- Co<sub>8</sub>GaGe<sub>7</sub> (R3): r2SCAN elastic shear modulus 90 GPa, Young's modulus (Y) 229 GPa
- TiMo3 (Immm): r²SCAN, from the Fermi surface average plasma frequency ω<sub>p</sub> 6.05 eV
- Ca<sub>3</sub>ZnO<sub>4</sub> (P4/mmm): r²SCAN+rVV10 calculated Kane parameter E<sub>p</sub> for the transition across the lowest direct bandgap 4.78 eV
- Hf3TiO8 (I-42m): r²SCAN+rVV10 ρ 9.11 g/cm3, atomization energy per atom 7.69 eV per atom
- LiGaTeS (I2<sub>1</sub>2<sub>1</sub>2<sub>1</sub>), temperature: 300, mass of: Li, mass: 107.9: Boltzmann equation in r²SCAN+rVV10, with Li's mass set to 107.9 r2SCAN Boltzmann-transport lattice thermal conductivity κ<sub>lat</sub> at 300 K, averaged over x, y and z, with the mass of one element artificially changed 2.73 W/m·K, largest principal value of the r2SCAN BTE lattice thermal conductivity tensor at 300 K with the mass of one element artificially altered 2.97 W/m·K, smallest principal component of the lattice thermal conductivity tensor at 300 K from the Boltzmann transport equation with r²SCAN and a modified mass for one element 2.61 W/m·K, lattice thermal conductivity anisotropy κ<sub>max</sub>/κ<sub>min</sub> at 300 K with one element's mass changed (BTE, r2SCAN) 1.14, r2SCAN BTE isotope-pure κ<sub>ph</sub> at T = 300 K, averaged over directions, with one element assigned a different mass 2.80 W/m·K, average phonon linewidth-to-frequency ratio at 300 K from the r2SCAN Boltzmann transport equation with the mass of one element modified 2.07 %
- Ti<sub>6</sub>VO<sub>12</sub>(3-1-21) (R-3): r2SCAN work function Φ 4.17 eV
- zirconium pentatelluride (Cmcm): rev-vdW-DF2 E<sub>f</sub> -0.48 eV per atom
- CaRu6P4 (P-6m2): r2SCAN net magnetization 0.00 μB per atom
- PbLu2Se4 (Pnma): HSE06 E<sub>f</sub> -1.63 eV per atom
- elemental phosphorus (C2/m): HSE06+D3 average volume per atom 23.0 A^3/atom; vs expt.: P (Cmce): volume 19.03 Å³/atom (293 K, diffraction)
- Zn<sub>2</sub>GeS<sub>4</sub> (I-42m): r2SCAN calculated minimum direct band gap 2.88 eV
- C4A3 (I-43m): r2SCAN incompressibility 101 GPa
- Zn2TeS (I-42d), temperature: 600, bands: hse06, carriers: holes, doping: 19: strained cells' levels (r²SCAN, without spin-orbit coupling) hole deformation potential 1.8 eV
- KGdCuO<sub>3</sub> (C2/m): r²SCAN+U lowest optical phonon frequency at Γ 99 cm^-1
- Sc5SbS4 (Immm), (001) surface: r2SCAN specific surface energy 0.62 J/m^2
- Al<sub>8</sub>Si (I4/mmm): r2SCAN calculated energy band gap 0.00 eV
- cubic LaCuO<sub>3</sub>: r²SCAN+U largest atomic magnetic moment 0.77 μ_B, magnetization 0.00 T, FM stabilisation energy against the most favourable competing order -137 meV per magnetic atom
- BaAg<sub>2</sub>GeS<sub>4</sub> (P3<sub>1</sub>21): strained cells' levels (r²SCAN, without spin-orbit coupling) hole deformation potential 2.8 eV
- Na<sub>2</sub>MgGeO<sub>4</sub> (Pc): AMSET without the carriers' screening of phonons (r²SCAN's bands fitted to HSE06's, with spin-orbit coupling) AMSET-calculated hole mobility μ<sub>h</sub> at 900 K 0.0 cm2/V·s, p-type PF_max (AMSET, 900 K) 0.5 μW/(cm K²), AMSET thermopower at 900 K for 10¹⁹ cm⁻³ hole doping 680 uV/K, dimensionless figure of merit at 900 K, optimized over hole concentration, for an assumed phonon thermal conductivity 0.05, AMSET-calculated p-type mobility at 900 K along the axis with the second-highest mobility 0.0 cm2/V·s, polar optical phonon scattering rate of holes in the pure crystal at 900 K 1601.9 per ps
- silver metatitanate (C2/c): r²SCAN+rVV10 average volume per atom 12.9 A^3/atom; vs expt.: volume 13.18 Å³/atom (diffraction)
- Rb2CdO2 (Pbcn): r²SCAN+rVV10 ρ 5.06 g/cm3, ΔE vs. competing phases -20 meV/atom, atomization energy per atom 3.03 eV per atom
- Ho<sub>2</sub>Mn<sub>2</sub>C<sub>3</sub> (C2/m): r2SCAN ρ 8.59 g/cm3, ΔE vs. competing phases 25 meV/atom, DOS(E<sub>F</sub>) 0.35 per eV per atom
- PbBiVO<sub>5</sub> (P-1): HSE06 calculated energy band gap 4.05 eV
- ZrMn<sub>6</sub>GaSn<sub>5</sub> (P-6m2): r2SCAN elastic shear modulus 55 GPa, Young's modulus (Y) 131 GPa
- filled skutterudite LaFe4As12 (Im-3): r2SCAN elastic shear modulus 97 GPa, Young's modulus (Y) 229 GPa
- Zr<sub>5</sub>As<sub>2</sub>Te<sub>4</sub> (R-3m): Ziman's formula (on r²SCAN's electron-phonon coupling, with PBEsol's spin-orbit correction) temperature coefficient of the phonon-limited resistivity at 300 K 0.358 % per K
- Cu<sub>2</sub>GaAlS<sub>4</sub> (I-4): an optimally tuned hybrid (PBE-based) tuned short-range exact-exchange mixing parameter 25.5 %, spread of the Wannier function used for tuning 3.21 Å²
- Na4SnO4 (P-1): r2SCAN E<sub>f</sub> -1.71 eV per atom
- Y3MgO (Pm-3m): r2SCAN net magnetization 0.00 μB per atom
- RbCd4P3 (R-3m), (10-17) surface: r2SCAN specific surface energy 0.47 J/m^2
- HgAl4As4S (R3m), temperature: 300: Boltzmann equation in PET-MAD, on a structure that the potential relaxed and DFT didn't wave-like tunneling fraction of κ<sub>L</sub> at 300 K from the Boltzmann transport equation with a machine learning potential 1.00 %, relative contribution of four-phonon processes to the scattering of heat-carrying modes at 300 K, from the Boltzmann transport equation with a machine-learned potential 15.0 %, cutoff MFP giving half of the total lattice thermal conductivity at 300 K by the BTE with a machine-learned force field 37.1 nm, κ<sub>lat</sub> (a axis, 300 K, MLIP-BTE) 12.57 W/m·K, bb component of the lattice thermal conductivity tensor at 300 K (BTE with MLIP force constants) 12.57 W/m·K, MLIP-based BTE lattice thermal conductivity along c at 300 K 2.12 W/m·K
- wurtzite-stannite CZSiS: DD-RSH-CAM with spin-orbit coupling calculated energy band gap 3.33 eV; vs expt.: band gap 2.97 eV (wurtz-stannite, 300 K, indirect)